Within PBEsol, rhombohedral Li$_{2}$O$_{6}$OsTa [R3] is found to have a theoretical bandgap energy of 0.00 eV. HfTi2O6 [C2] (+3% shear strain between [010] and [100]) was studied in PBE, where its theoretical bandgap energy equals 3.81 eV. Within HSE06@PBE, Li2NbSbO6 [R-3] is found to have a theoretical bandgap energy of 4.44 eV. Within PBEsol, rhombohedral ordered Sn$_{0.125}$Si$_{0.875}$ [R3m] (biaxially strained by +2% in the (0001) plane, cell otherwise fixed) (remark: doubtful: the gap is so narrow that the bands may be crossed or inverted) is found to have a theoretical bandgap energy of 0.08 eV. monoclinic ordered Si$_{0.5}$Ge$_{0.2}$Sn$_{0.3}$ [Cm] ((001) biaxial strain, ε = +2%) was studied in LDA, where its theoretical bandgap energy equals 0.00 eV. Within PBE, tetragonal Se$_{5}$Ta$_{2}$ [I4/mmm] (same cell size and shape as Ta$_{2}$S$_{5}$) is found to have a theoretical bandgap energy of 0.00 eV. tetragonal O$_{8}$SnZr$_{3}$ [I$\bar{4}$2m] was studied in PBE, where its theoretical bandgap energy equals 3.61 eV. Within WC, Cu7GeSi [P3m1] is found to have a theoretical bandgap energy of 0.00 eV. Within GW (G₀W₀@PBE), trigonal Cu$_{2}$GaO$_{4}$Sc [P$\bar{3}$m1] is found to have a theoretical bandgap energy of 1.99 eV. InGaAlAs3 [P3m1] was studied in PBEsol0, where its theoretical bandgap energy equals 1.25 eV. cubic Cl$_{6}$SbTl$_{3}$ [Fm$\bar{3}$m] was studied in LDA, where its theoretical bandgap energy equals 1.21 eV. Within HSE06@PBE, monoclinic Al$_{2}$As$_{3}$Ga [Cm] (Cm ordered phase, 39% dissimilar pairs) is found to have a theoretical bandgap energy of 2.05 eV. orthorhombic Ge$_{2}$HfO$_{8}$Si [Pmm2] was studied in PBE, where its theoretical bandgap energy equals 2.39 eV. trigonal HfS$_{2}$Se$_{2}$Sn [P3m1] was studied in HSE06@PBE, where its theoretical bandgap energy equals 0.87 eV. Sc3Y2N5 [C2/m] was studied in PBEsol, where its theoretical bandgap energy equals 0.00 eV. K2S3 [Cmc21] (-3% biaxial strain in the (001) plane) was studied in PBEsol, where its theoretical bandgap energy equals 1.16 eV. In2AlP2Sb [P3m1] (on the lattice of In2AlAs2Sb) was studied in PBEsol+D3(BJ), where its theoretical bandgap energy equals 0.00 eV. Within PBE, orthorhombic ordered Ga$_{0.5}$Al$_{0.5}$N [Pmc2$_{1}$] (-2% uniaxial deformation along [010]) is found to have a theoretical bandgap energy of 2.86 eV. Within PBE, antiperovskite CCo$_{3}$Sn ((001) biaxial strain, ε = -1.2%) is found to have a theoretical bandgap energy of 0.00 eV. rhombohedral C$_{5}$Nb$_{2}$Si$_{3}$ [R3m] (+1% uniaxial deformation along [0001]) was studied in PBEsol, where its theoretical bandgap energy equals 0.00 eV. W4CoCu [R-3m] was studied in PBEsol, where its theoretical bandgap energy equals 0.00 eV. gamma′-AlNi$_{3}$ [Pm$\bar{3}$m] was studied in r2SCAN+rVV10, where its theoretical bandgap energy equals 0.00 eV. When it is measured, the band gap is 0 eV (Cu3Au type, a metal, no gap). α-Ge$_{3}$N$_{4}$ was studied in HSE06@PBE, where its theoretical bandgap energy equals 3.98 eV. gamma-InSe [R3m] was studied in HSEsol, where its theoretical bandgap energy equals 0.90 eV. In experiments on it, the band gap is 1.25 eV (γ, single crystal, 298 K, PL peak energy, exfoliated multilayer flake about 20 nm thick, photoluminescence). Within PBE, WC-type MoP ((0001) biaxial strain, ε = -2.25%) is found to have a theoretical bandgap energy of 0.00 eV. As measured, unstrained MoP (P-6m2) has a band gap of 0 eV (a metal, no gap). Within r2SCAN, scrutinyite-type O$_{2}$Sn is found to have a theoretical bandgap energy of 2.07 eV. Measurements on O2Sn (Pbcn) find a band gap of 3.74 eV (film, optical transmission). Within PBE0@PBE, trigonal AlGa$_{2}$P$_{3}$ [P3m1] is found to have a theoretical bandgap energy of 2.93 eV. monoclinic Br$_{2}$Cl$_{3}$F$_{3}$ [Cm] (-3.6% uniaxial deformation along [010]) was studied in PBEsol, where its theoretical bandgap energy equals 1.38 eV. tetragonal ordered In$_{0.25}$Ga$_{0.25}$Al$_{0.5}$P [P$\bar{4}$m2] was studied in HSEsol, where its theoretical bandgap energy equals 2.22 eV. HgGaSeTe [P-6m2] was studied in PBE+D3, where its theoretical bandgap energy equals 0.00 eV. Within HSE06, orthorhombic LaNaO$_{6}$Ti$_{2}$ [Amm2] (under +5.4% shear between [010] and [001]) is found to have a theoretical bandgap energy of 3.75 eV. Within PBE0, cubic O$_{2}$Zr is found to have a theoretical bandgap energy of 5.80 eV. In the lab, it shows a band gap of 5.8 eV (cubic fluorite, indirect).